## Ag2 Au1 Mg4 [R-3m]
DFT (r2SCAN) results
phonon-limited resistivity at 300 K: 6.6 μΩ cm

## CdGa2O4 (cadmium gallate) [P-42m], +2.4% biaxial strain in the (001) plane
DFT (r2SCAN) results
calculated smallest direct gap: 1.946 eV
expt.: unstrained CdGa2O4 (Fd-3m): band gap = 3.5 eV (powder, diffuse reflectance)

## Sn2Ge3S2Se3 [R3m], -2.25% uniaxial strain along [0001]
DFT (PBEsol) results
remark: doubtful: it relaxed to a cell whose proportions differ from the given one's by over 8%
volume: 22.3 Å³/atom

## Ca2 Se3 Sr1 [P-3m1]
mBJ results
mean electron effective mass: 0.46 m_e